Computed values

- ZnSnSbAs in R3m, electrons: r²SCAN+SOC (remark: The undoped crystal's own electrons and holes change the coefficient by 10 μV/K or more up to 10¹⁹ per cm³ at 300 K, up to 10¹⁹ at 600 K and up to 10²⁰ at 900 K, and the second set's often at heavier doping and lower temperature too. Those values hang on the overlap, and on giving electrons and holes the same relaxation time. r2SCAN can close a real gap. HSE06 gives these bands a gap of 0.24 eV) Seebeck coefficient at 900 K (doping 1e+18 per cm³) -63 μV/K, Seebeck coefficient at 900 K (doping 1e+19 per cm³) -83 μV/K, Seebeck coefficient at 900 K (doping 1e+20 per cm³) -142 μV/K, Seebeck coefficient at 900 K (doping 1e+21 per cm³) -66 μV/K
- GaSiS3 in P-31m, for T = 300 K: r²SCAN+rVV10 median free path (heat carriers) 55 nm, median speed (heat carriers) 3.1 km/s, median lifetime (heat carriers) 12 ps
- ScZr3F15 in R-3c, for T = 600 K: r2SCAN frequency below which heat is carried (50%) 74 cm-1, frequency below which heat is carried (90%) 249 cm-1
- InRuO4 in P21/c, for T = 300 K: r2SCAN lattice thermal conductivity within one 100 nm grain (a) 6.8 W/(m K), lattice thermal conductivity within one 100 nm grain (b) 6.5 W/(m K), lattice thermal conductivity within one 100 nm grain (c) 7.3 W/(m K)
- Na2Pd(SeO4)2 in P-1, mobile electrons: HSE06+SOC (remark: The electrons are so heavy that they may hop rather than move in bands, which the calculation assumes) Seebeck coefficient at 900 K (doping 1e+18 per cm³) -799 μV/K, Seebeck coefficient at 900 K (doping 1e+19 per cm³) -600 μV/K, Seebeck coefficient at 900 K (doping 1e+20 per cm³) -402 μV/K, Seebeck coefficient at 900 K (doping 1e+21 per cm³) -199 μV/K
- Sr2CuCrO3S in P4/nmm: r2SCAN rms displacement along one axis at 0 K (Sr) 0.039 Å, rms displacement along one axis at 0 K (Cu) 0.056 Å, rms displacement along one axis at 0 K (Cr) 0.037 Å, rms displacement along one axis at 0 K (O) 0.058 Å, rms displacement along one axis at 0 K (S) 0.051 Å
- ordered Ba1.5Ca0.5Sn in Ibam: r2SCAN rms displacement along one axis at 0 K (Ba) 0.047 Å, rms displacement along one axis at 0 K (Ca) 0.057 Å, rms displacement along one axis at 0 K (Sn) 0.045 Å
- BaAg2MgV2O8 in P-3, holes: HSE06+SOC Seebeck coefficient at 300 K (doping 1e+18 per cm³) 796 μV/K, Seebeck coefficient at 300 K (doping 1e+19 per cm³) 597 μV/K, Seebeck coefficient at 300 K (doping 1e+20 per cm³) 399 μV/K, Seebeck coefficient at 300 K (doping 1e+21 per cm³) 201 μV/K
- Cu2HgSnS4 in Pmn21: r²SCAN+SOC (remark: The undoped crystal's own electrons and holes change the coefficient by 10 μV/K or more up to 10¹⁹ per cm³ at 300 K, up to 10²⁰ at 600 K and up to 10²⁰ at 900 K, and the second set's often at heavier doping and lower temperature too. Those values, of which some even have their sign reversed, hang on the gap, and on giving electrons and holes the same relaxation time. r2SCAN usually makes a gap too narrow. HSE06 gives these bands a gap of 0.74 eV) undoped Seebeck coefficient (a, 300 K) -72 μV/K, undoped Seebeck coefficient (a, 600 K) -58 μV/K, undoped Seebeck coefficient (a, 900 K) -49 μV/K, undoped Seebeck coefficient (b, 300 K) -76 μV/K, undoped Seebeck coefficient (b, 600 K) -79 μV/K, undoped Seebeck coefficient (b, 900 K) -81 μV/K
- SrCaMgF6 in P-31c, mobile electrons: HSE06+SOC Seebeck coefficient at 600 K (doping 1e+18 per cm³) -506 μV/K, Seebeck coefficient at 600 K (doping 1e+19 per cm³) -310 μV/K, Seebeck coefficient at 600 K (doping 1e+20 per cm³) -136 μV/K
- In3PS3 in Pmn21: r²SCAN and r²SCAN+rVV10 electronic permittivity 6.32, ionic permittivity 5.04, refractive index 2.51, birefringence 0.042, reflectance below the gap 0.185, electronic polarisability 28.0 Å³ per formula unit
- MgB2C2 in Cmce, C 1s core electrons: HSE06 binding energy from the valence band top 280.90 eV
- YCu2InO4 in P-3m1: r2SCAN rms displacement at 298 K (Y, c) 0.129 Å, rms displacement at 298 K (Y, perpendicular to c) 0.060 Å, rms displacement at 298 K (Cu, c) 0.071 Å, rms displacement at 298 K (Cu, perpendicular to c) 0.129 Å, rms displacement at 298 K (In, c) 0.090 Å, rms displacement at 298 K (In, perpendicular to c) 0.070 Å
- Sr3La4O9 in R3: r2SCAN isochoric specific heat at 298 K 0.366 J/(g K)
- Sr3AlSbO7 in I4mm: r2SCAN highest polar longitudinal frequency 871 cm-1
- orthorhombic strontium hafnate in Pnma: r2SCAN electron Frohlich coupling 2.55, electron polaron binding 186 meV, electron polaron mass 1.2 m_e, mean longitudinal polar phonon 70 meV
- CrSnO2 in P63/mmc: r²SCAN+U rms displacement along one axis at 0 K (Cr) 0.036 Å, rms displacement along one axis at 0 K (Sn) 0.038 Å, rms displacement along one axis at 0 K (O) 0.052 Å
- Sc2Te3 (scandium(III) telluride) in C2/m, holes: HSE06+SOC Seebeck coefficient at 300 K (doping 1e+18 per cm³) 343 μV/K, Seebeck coefficient at 300 K (doping 1e+19 per cm³) 175 μV/K, Seebeck coefficient at 300 K (doping 1e+20 per cm³) 54 μV/K
- TiP2S6 in Fdd2: r²SCAN+rVV10 and r²SCAN largest longitudinal e 0.23 C/m², size of hydrostatic d 7.9 pC/N, largest thickness coupling k2 0.7 %, largest clamped film e31f 0.13 C/m², largest harvesting figure 0.29 GPa
- Sr3In5 in Cmcm, mobile electrons: HSE06+SOC Seebeck coefficient at 600 K (doping 1e+18 per cm³) 12 μV/K, Seebeck coefficient at 600 K (doping 1e+19 per cm³) 12 μV/K, Seebeck coefficient at 600 K (doping 1e+20 per cm³) 13 μV/K, Seebeck coefficient at 600 K (doping 1e+21 per cm³) 22 μV/K
- tetragonal zinc diphosphide, for T = 300 K: r2SCAN lattice thermal conductivity 20 W/(m K), isotopically pure lattice thermal conductivity 20 W/(m K), lattice thermal conductivity in 100 nm grains 5.2 W/(m K), lattice thermal diffusivity 11 mm²/s, isochoric heat capacity 1.81 MJ/(m³ K), heat capacity weighted anharmonic linewidth percent of frequency 0.75 [measured: thermal conductivity 14 W/(m K) (single crystal, 300 K)]
- Y2SeS2 in Immm, holes: HSE06+SOC highest power factor over relaxation time (300 K) 12 ×10¹⁰ W/(m K² s), highest power factor over relaxation time (600 K) 30 ×10¹⁰ W/(m K² s), highest power factor over relaxation time (900 K) 44 ×10¹⁰ W/(m K² s)
- YInS3 in Ama2: r²SCAN+rVV10 and r²SCAN strongest infrared line 231 cm-1, strongest infrared line's intensity 381 km/mol, total infrared intensity 2011 km/mol, highest polar longitudinal frequency 388 cm-1
- Bi3ScS6 in R-3, for T = 300 K: r²SCAN+rVV10 frequency below which heat is carried (50%) 24 cm-1, frequency below which heat is carried (90%) 81 cm-1